DFT results

W-Rh compound WRh$_{2}$ in Immm, #71
functional: DFT-r2SCAN
electron-phonon coupling parameter: 0.704
mean free path l$_{e}$ of conduction electrons at 300 K: 4.718 nm

Ta2MoSi in Ama2
functional: DFT-r2SCAN
remark: doubtful
electron-phonon coupling parameter: 0.318
mean free path l$_{e}$ of conduction electrons at 300 K: 4.463 nm

AlZn in Cm, on the lattice of AlCu
functional: DFT-PBEsol
electron-phonon coupling parameter: 0.464
mean free path l$_{e}$ of conduction electrons at 300 K: 13.17 nm

RhAuCu4 in F-43m
functional: DFT-r2SCAN
electron-phonon coupling parameter: 0.222
mean free path l$_{e}$ of conduction electrons at 300 K: 15.38 nm

TaReMoP3 in Cm
functional: DFT-r2SCAN
electron-phonon coupling parameter: 0.322
mean free path l$_{e}$ of conduction electrons at 300 K: 7.580 nm

Au-Pd-In compound Au$_{4}$PdIn in C2/m, #12
functional: DFT-r2SCAN
electron-phonon coupling parameter: 0.332
mean free path l$_{e}$ of conduction electrons at 300 K: 13.45 nm

TiRe in Pm-3m
functional: DFT-r2SCAN
electron-phonon coupling parameter: 0.391
mean free path l$_{e}$ of conduction electrons at 300 K: 10.35 nm

half-Heusler MgPtSb
functional: DFT-PBEsol
electron-phonon coupling parameter: 0.389
mean free path l$_{e}$ of conduction electrons at 300 K: 10.26 nm

tantalum zirconium titanium nitride TaZr$_{2}$TiN$_{4}$ in Pmm2, #25
functional: DFT-r2SCAN
electron-phonon coupling parameter: 0.554
mean free path l$_{e}$ of conduction electrons at 300 K: 5.091 nm

V-Al compound VAl$_{2}$ in Cmmm, #65
functional: DFT-r2SCAN
electron-phonon coupling parameter: 0.350
mean free path l$_{e}$ of conduction electrons at 300 K: 5.034 nm

Ru-Cu compound RuCu$_{7}$ in Fm$\bar{3}$m, #225
functional: DFT-r2SCAN
electron-phonon coupling parameter: 0.199
mean free path l$_{e}$ of conduction electrons at 300 K: 9.478 nm

cubic LaH$_{2}$, +1% biaxial strain in the (110) plane
functional: DFT-r2SCAN
electron-phonon coupling parameter: 0.266
mean free path l$_{e}$ of conduction electrons at 300 K: 7.863 nm

iridium boride IrB in Cmcm, #63, on the lattice of NiB
functional: DFT-r2SCAN
electron-phonon coupling parameter: 0.687
mean free path l$_{e}$ of conduction electrons at 300 K: 5.958 nm

Ca2PdSi in Amm2
functional: DFT-r2SCAN
electron-phonon coupling parameter: 0.526
mean free path l$_{e}$ of conduction electrons at 300 K: 4.331 nm

V-Ta compound VTa in Cmmm, #65, on the lattice of VMo
functional: DFT-PBEsol
electron-phonon coupling parameter: 1.282
mean free path l$_{e}$ of conduction electrons at 300 K: 2.351 nm
measured: unstrained Ta0.5V0.5 (alloy, Im-3m): electron–phonon coupling constant 0.558 (by McMillan's formula, McMillan formula)

VMoSi in Ima2, on the lattice of TiMoSi
functional: DFT-r2SCAN
electron-phonon coupling parameter: 0.782
mean free path l$_{e}$ of conduction electrons at 300 K: 1.853 nm